Computed values

1. NaTaO3 (R3c): r2SCAN formation energy -2.90 eV per atom; vs expt.: NaTaO3 (orthorhombic perovskite, Pnma): formation enthalpy = -1378 kJ/mol (powder, 298 K, oxide melt solution calorimetry with thermochemical cycle)
2. cubic VTiSr2O6 (Fm-3m, no. 225): r2SCAN formation energy -3.23 eV per atom
3. tetragonal lithium monosilicide (I41/a, no. 88): PBE formation energy -0.20 eV per atom; vs expt.: formation enthalpy = -36.61 kJ/mol (powder, 298 K)
4. monoclinic lead ferrotantalate (C2, no. 5): r2SCAN+U formation energy -1.95 eV per atom
5. trigonal LaB7C (P-3m1, no. 164): r2SCAN formation energy -0.30 eV per atom
6. AgLuTe2 (R3m): HSE06 formation energy -1.05 eV per atom
7. FeI3 (R-3c): r2SCAN+U formation energy -0.17 eV per atom
8. hexagonal Li2BC3 (P6/mmm, no. 191): PBE formation energy -0.17 eV per atom
9. hexagonal Ar4CsKSe (P-6m2, no. 187): r2SCAN formation energy -0.41 eV per atom
10. hexagonal Os3Fe (P63/mmc, no. 194): r2SCAN formation energy 0.12 eV per atom
11. tetragonal NaOH·2H2O (P4mm, no. 99): r2SCAN+rVV10 formation energy -1.20 eV per atom
12. NaLi2AlH6 (P-1): r2SCAN formation energy -0.30 eV per atom
13. monoclinic ordered K1.5Li0.5Ti2O5 (Cm, no. 8): r2SCAN+rVV10 formation energy -2.97 eV per atom
14. rhombohedral Cr4Si3F24 (R-3, no. 148): r2SCAN+U+rVV10 formation energy -3.15 eV per atom
15. orthorhombic AlRhSc (Pnma, no. 62): r2SCAN formation energy -0.97 eV per atom
16. La4Ga9Ge (Amm2): r2SCAN formation energy -0.76 eV per atom
17. orthorhombic PbEuCa (Pnma, no. 62): r2SCAN formation energy -0.72 eV per atom
18. BaRuPdSb2 (P4/nmm): r2SCAN formation energy -0.66 eV per atom
19. KAu3Sn2 (C2/m): r2SCAN formation energy -0.26 eV per atom
20. ScRh3B2 (P6/mmm): r2SCAN formation energy -0.71 eV per atom
21. rock-salt rubidium bromide (Fm-3m, no. 225): r2SCAN formation energy -1.99 eV per atom; vs expt.: formation enthalpy = -2.017 eV/atom (298 K, thermochemical table)
22. orthorhombic Mn2YLaO6 (Pmc21, no. 26): r2SCAN+U formation energy -3.01 eV per atom
23. CaZnOSe (P63mc): r2SCAN formation energy -2.01 eV per atom
24. monoclinic Os2Cs2O9 (Cm, no. 8): r2SCAN formation energy -1.30 eV per atom
25. tetragonal Co3FeP2 (P4mm, no. 99): r2SCAN formation energy -0.37 eV per atom
26. rhombohedral PtMnSe3 (R-3, no. 148): r2SCAN+rVV10 formation energy -0.52 eV per atom
27. triclinic PNH3Br3 (P-1, no. 2): r2SCAN+D4 formation energy -0.44 eV per atom
28. orthorhombic IrMgGe (Pnma, no. 62): r2SCAN formation energy -0.53 eV per atom
29. Sr2CuWO6 (I4/m): r2SCAN+U formation energy -2.50 eV per atom
30. tetragonal Na2K2OCl2 (I4/mmm, no. 139): r2SCAN formation energy -1.82 eV per atom
31. IO3 (C2/m): r2SCAN+D3 formation energy -0.10 eV per atom
32. elpasolite CoKCs2F6: r2SCAN+U formation energy -2.78 eV per atom